DFT results

A Co-for-Ge substitution in rhombohedral GeTe (1 in 16) was studied in LDA+U (remark: doubtful: the moment doesn't fit the electron count, so bands are partly filled on this k-mesh), where its calculated widest gap in the density of states around E<sub>F</sub> equals 0.562 eV and its calculated energy of the lowest unoccupied state relative to the highest occupied state equals 0.000 eV. In experiments on undoped GeTe (distorted rock salt, R3m), the band gap is 0.6 eV.
A Fe-for-Si substitution (site 1 of 2) in keatite (O<sub>2</sub>Si) (1 in 12) was studied in DD-r2SCANH (remark: doubtful), where its calculated widest gap in the density of states around E<sub>F</sub> equals 4.106 eV. Experiment gives undoped O2Si (amorphous, fused silica) a band gap of 8.7 eV.
Within DD-r2SCANH, Ge<sub>3</sub>Si<sub>7</sub>Sn<sub>2</sub> in Pm, no. 6 is found to have a calculated widest gap in the density of states around E<sub>F</sub> of 0.831 eV and a calculated energy of the lowest unoccupied state relative to the highest occupied state of 0.831 eV.
the magnesium cobalt copper oxide MgCoCuO<sub>4</sub> in Imma, no. 74 was studied in HISS, where its calculated widest gap in the density of states around E<sub>F</sub> equals 2.371 eV, its calculated energy of the lowest unoccupied state relative to the highest occupied state equals 2.371 eV and its maximum local spin moment equals 1.139 Bohr magnetons.